DFT results

## ZnV2P4O14 (space group P-1)
DFT-PBE results
density: 3.396 g/cm^3
mean nearest-neighbor separation: 1.600 Å
unit cell dimension a: 4.872 Å
lattice constant b: 6.940 Å
lattice parameter c: 7.780 Å
average nearest-neighbor distance at the 6-coordinate Zn site: 2.302 Å

## zinc-blende CdS (space group F-43m), -0.5% biaxial strain in the (001) plane
DFT-PBE results
density: 4.611 g/cm^3
mean nearest-neighbor separation: 2.566 Å
shortest Cd nearest-neighbour distance: 2.566 Å
distance from cadmium to the furthest atom in its first coordination sphere: 2.566 Å
relative change in the (001) interplanar spacing: 0.706 %
experimental value: unstrained CdS (cubic, F-43m): density = 4.82 g/cm³

## SnSi13 (space group R3)
DFT-r2SCAN results
density: 2.731 g/cm^3
mean nearest-neighbor separation: 2.367 Å
unit cell dimension a: 10.32 Å
lattice parameter c: 9.561 Å
average nearest-neighbor distance at the 4-coordinate Sn site: 2.563 Å

## TaVWC₃ (space group Imm2)
DFT-PBE results
density: 12.12 g/cm^3
mean nearest-neighbor separation: 2.149 Å
unit cell dimension a: 3.079 Å
lattice constant b: 4.358 Å
lattice parameter c: 9.226 Å
average nearest-neighbor distance at the 6-coordinate V site: 2.154 Å

## PbRuO₃ (space group Pm3̄m)
DFT-PBEsol results
density: 9.754 g/cm^3
mean nearest-neighbor separation: 2.127 Å
unit cell dimension a: 3.929 Å
average nearest-neighbor distance at the 12-coordinate Pb site: 2.778 Å

## HgCu₄S₃Se₂ (space group Cm)
DFT-PBEsol results
density: 6.116 g/cm^3
mean nearest-neighbor separation: 2.271 Å
unit cell dimension a: 6.466 Å
lattice constant b: 3.742 Å
lattice parameter c: 16.05 Å
lattice parameter β (conventional cell): 97.53 deg

## Cd₃STe₂ (space group I4/mmm)
DFT-r2SCAN results
density: 6.630 g/cm^3
mean nearest-neighbor separation: 2.793 Å
unit cell dimension a: 4.172 Å
lattice parameter c: 17.98 Å
average nearest-neighbor distance at the 6-coordinate Cd site: 2.971 Å

## TaV₂ReS₈ (space group P2/m)
r2SCAN+D3(BJ) results
density: 5.580 g/cm^3
mean nearest-neighbor separation: 2.367 Å
unit cell dimension a: 5.599 Å
lattice constant b: 3.230 Å
lattice parameter c: 12.09 Å
lattice parameter β (conventional cell): 98.97 deg

## Bi₃FeAl₂O₉ (space group P4/mmm)
DFT-PBE results
density: 8.807 g/cm^3
mean nearest-neighbor separation: 2.056 Å
unit cell dimension a: 3.800 Å
lattice parameter c: 11.50 Å
average nearest-neighbor distance at the 12-coordinate Bi site: 2.695 Å

## InVO₄ (indium vanadate) (space group Cmmm)
DFT-PBE results
density: 5.488 g/cm^3
mean nearest-neighbor separation: 1.922 Å
unit cell dimension a: 6.645 Å
lattice constant b: 6.928 Å
lattice parameter c: 3.020 Å
average nearest-neighbor distance at the 6-coordinate In site: 2.157 Å
experimental value: InVO4 (phase not stated): density = 4.61 g/cm³ (crystalline phase)

## gahnite (zinc aluminate), +1.2% isotropic strain within the (001) plane
DFT-r2SCAN results
density: 4.566 g/cm^3
mean nearest-neighbor separation: 1.911 Å
shortest Zn nearest-neighbour distance: 1.958 Å
distance from zinc to the furthest atom in its first coordination sphere: 1.958 Å
relative change in the (001) interplanar spacing: -1.285 %
experimental value: unstrained ZnAl2O4 (gahnite, spinel, Fd-3m): density = 4.6083 g/cm³ (299 K, X-ray diffraction)

## beta-quartz germania
DFT-PBEsol results
density: 3.520 g/cm^3
mean nearest-neighbor separation: 1.738 Å
unit cell dimension a: 5.383 Å
lattice parameter c: 5.902 Å
average nearest-neighbor distance at the 4-coordinate Ge site: 1.738 Å
experimental value: GeO2 (phase not stated): density = 4.228 g/cm³ (298 K)

## ScBN₂ (space group Pmn2₁)
DFT-PBEsol results
density: 4.036 g/cm^3
mean nearest-neighbor separation: 1.650 Å
unit cell dimension a: 2.906 Å
lattice constant b: 5.418 Å
lattice parameter c: 4.379 Å
average nearest-neighbor distance at the 4-coordinate Sc site: 2.136 Å

## Sr₂InPO₆ (space group Fm3̄m)
DFT-PBEsol results
density: 6.066 g/cm^3
mean nearest-neighbor separation: 1.971 Å
unit cell dimension a: 7.700 Å
average nearest-neighbor distance at the 6-coordinate P site: 1.734 Å

## Pd₂NiSi₆ (space group I4/mmm)
DFT-r2SCAN results
density: 5.424 g/cm^3
mean nearest-neighbor separation: 2.417 Å
unit cell dimension a: 3.872 Å
lattice parameter c: 17.97 Å
average nearest-neighbor distance at the 8-coordinate Pd site: 2.497 Å

## MgCu₂VO₄ (space group P6̄m2)
DFT-PBE results
density: 4.718 g/cm^3
mean nearest-neighbor separation: 1.939 Å
unit cell dimension a: 3.313 Å
lattice parameter c: 9.859 Å
average nearest-neighbor distance at the 5-coordinate V site: 1.899 Å

## NaCl-type yttrium monosulfide
DFT-PBEsol results
density: 4.939 g/cm^3
mean nearest-neighbor separation: 2.730 Å
unit cell dimension a: 5.459 Å
average nearest-neighbor distance at the 6-coordinate Y site: 2.730 Å
experimental value: density = 4.95 g/cm³, a = 5.5 Å (NaCl structure)

## delta-MoN (space group P63mc)
r2SCAN+D3(BJ) results
density: 9.147 g/cm^3
mean nearest-neighbor separation: 2.140 Å
unit cell dimension a: 5.719 Å
lattice parameter c: 5.638 Å
minimum pair distance r_min around Mo sites: 2.127 Å
experimental value: a = 5.725, c = 5.608 Å (hexagonal, superstructure cell with doubled axes); MoN (hexagonal): density = 9.18 g/cm³ (theoretical (full) density)

## TaSbO₅ (space group I4mm)
DFT-r2SCAN results
density: 4.926 g/cm^3
mean nearest-neighbor separation: 1.895 Å
unit cell dimension a: 5.287 Å
lattice parameter c: 9.228 Å
average nearest-neighbor distance at the 5-coordinate Sb site: 1.912 Å

## FePdB₂ (space group Pmc2₁)
DFT-PBEsol results
density: 8.556 g/cm^3
mean nearest-neighbor separation: 1.965 Å
unit cell dimension a: 3.067 Å
lattice constant b: 4.285 Å
lattice parameter c: 5.430 Å
average nearest-neighbor distance at the 7-coordinate Pd site: 2.277 Å

## NbMoSSe₃ (space group P3m1)
rVV10 results
density: 5.909 g/cm^3
mean nearest-neighbor separation: 2.565 Å
unit cell dimension a: 3.396 Å
lattice parameter c: 12.88 Å
average nearest-neighbor distance at the 6-coordinate Nb site: 2.619 Å

## Cu (space group Fm-3m)
DFT-PBEsol results
density: 9.206 g/cm^3
mean nearest-neighbor separation: 2.531 Å
unit cell dimension a: 3.579 Å
average nearest-neighbor distance at the 12-coordinate Cu site: 2.531 Å
experimental value: density = 8960 kg/m³, or 8.96 g/cm³ (at STP), a = 3.615 Å (ccp)

## rock-salt ScN (space group Fm-3m)
DFT-PBEsol results
density: 4.396 g/cm^3
mean nearest-neighbor separation: 2.233 Å
unit cell dimension a: 4.466 Å
average nearest-neighbor distance at the 6-coordinate N site: 2.233 Å
experimental value: density = 4.21 g/cm³ (cubic, theoretical (fully dense) density), a = 4.496 Å (face-centred cubic)

## BePbSSe (space group P3m1)
rev-vdW-DF2 results
density: 5.599 g/cm^3
mean nearest-neighbor separation: 2.338 Å
unit cell dimension a: 3.784 Å
lattice parameter c: 7.827 Å
average nearest-neighbor distance at the 4-coordinate Be site: 2.249 Å

## NaSb (space group P6₃/mmc), starting from the NiAs-type structure
DFT-PBEsol results
density: 4.326 g/cm^3
mean nearest-neighbor separation: 2.927 Å
unit cell dimension a: 4.837 Å
lattice parameter c: 5.486 Å
minimum pair distance r_min around Na sites: 2.743 Å
experimental value: NaSb (monoclinic, P21/c): density = 4.03 g/cm³ (calculated density)

## ordered Ge₀.₅Sn₀.₅O (space group P4mm)
DFT-PBEsol results
density: 6.039 g/cm^3
mean nearest-neighbor separation: 2.115 Å
unit cell dimension a: 3.685 Å
lattice parameter c: 4.521 Å
average nearest-neighbor distance at the 4-coordinate Ge site: 2.084 Å

## Pb₇GeO₈ (space group Cm)
rev-vdW-DF2 results
density: 9.229 g/cm^3
mean nearest-neighbor separation: 2.189 Å
unit cell dimension a: 5.095 Å
lattice constant b: 4.932 Å
lattice parameter c: 23.65 Å
lattice parameter β (conventional cell): 90.52 deg

## Cu4GeP10 (space group R3m)
DFT-PBEsol results
density: 4.232 g/cm^3
mean nearest-neighbor separation: 2.221 Å
unit cell dimension a: 7.035 Å
lattice parameter c: 17.48 Å
average nearest-neighbor distance at the 6-coordinate Ge site: 2.600 Å

## Na4LiBr5 (space group I4/mmm)
DFT-PBE results
density: 3.146 g/cm^3
mean nearest-neighbor separation: 2.897 Å
unit cell dimension a: 4.218 Å
lattice parameter c: 29.57 Å
average nearest-neighbor distance at the 6-coordinate Br site: 2.974 Å

## ordered Hf₀.₅Ti₀.₅Si (space group R3̄m)
DFT-r2SCAN results
density: 6.615 g/cm^3
mean nearest-neighbor separation: 2.583 Å
unit cell dimension a: 3.739 Å
lattice parameter c: 17.57 Å
average nearest-neighbor distance at the 6-coordinate Ti site: 2.557 Å

## antiperovskite Co3SnC (space group Pm-3m)
DFT-PBEsol results
density: 9.368 g/cm^3
mean nearest-neighbor separation: 2.053 Å
unit cell dimension a: 3.792 Å
average nearest-neighbor distance at the 2-coordinate Co site: 1.896 Å
experimental value: a = 3.812 Å (298 K, powder X-ray diffraction)

## ordered MnSe₀.₂₅Te₀.₇₅ (space group P4mm)
PBE+D3(BJ) results
remark: not the ground state
density: 6.968 g/cm^3
mean nearest-neighbor separation: 2.487 Å
unit cell dimension a: 3.642 Å
lattice parameter c: 12.24 Å
average nearest-neighbor distance at the 8-coordinate Mn site: 2.541 Å